Ta5Si3N (P6_3/mcm) by DFT-PBEsol -> E_f -0.79 eV per atom
Fe4Co5Ge (C2/m) by DFT-r2SCAN -> shear modulus 113 GPa, Young's modulus E 286 GPa
ZrIrGe (Pnma) by DFT-r2SCAN -> E_f -0.97 eV per atom
Al5Cu4Ni (20-1) surface (C2/m), spin-restricted by DFT-r2SCAN -> surface energy 1.63 J m⁻²
ZrAg2Te3 (C2/m) by r2SCAN+rVV10 -> E_f -0.56 eV per atom
AlZnBa (Cmcm) by optB86b-vdW -> E_f -0.23 eV per atom
PtZrSi (210) surface (Pnma) by DFT-r2SCAN -> r²SCAN ΔE_ads(H) -0.54 eV, r2SCAN-calculated adsorption energy E_ads for CO -1.485 eV, ΔE(H*) − ΔE(CO*) computed with r2SCAN 0.94 eV
LaRuGe (P4/nmm), compare: mixture by DFT-PBEsol -> V_PBEsol 21.40 Å³/atom, E_form at the PBEsol level -0.690 eV per atom
NbSnTe6 (C2/m) by r2SCAN+rVV10 -> volume 30.4 Å³/atom
EuGd2BeO5 (P21/c), (001) surface by DFT-r2SCAN (remark: may be polar) -> surface energy 1.23 J m⁻²
wurtzite LiBr by DFT-HSE06 -> calculated smallest valence-to-conduction band separation at the same k-point 6.15 eV [measured: LiBr (Fm-3m): band gap 7.6 eV]
Hf3Se2 (I4/mmm) by DFT-r2SCAN -> E_f -1.07 eV per atom
ThCr2Si2-type SrCo2P2 (I4/mmm) by r2SCAN+rVV10 (remark: the magnetic order is undecided) -> net spin moment 0.22 μ_B/atom
TaCaO2N (Pmc2_1) by DFT-HSE06 -> calculated smallest valence-to-conduction band separation at the same k-point 2.67 eV, calculated band gap including spin-orbit coupling 2.58 eV [measured: TaCaO2N (Pnma): optical gap 2.4 eV (powder, diffuse reflectance onset); TaCaO2N (orthorhombic perovskite, Pnma): band gap 2.4 eV (powder, diffuse reflectance)]
Ag2SrO2 (100) surface (I4_1/amd) by DFT-r2SCAN (remark: may be polar) -> surface energy 0.77 J m⁻²
Sr2Cs3Cl7 (I4/mmm) by DFT-HSE06 -> calculated band gap Eg 6.23 eV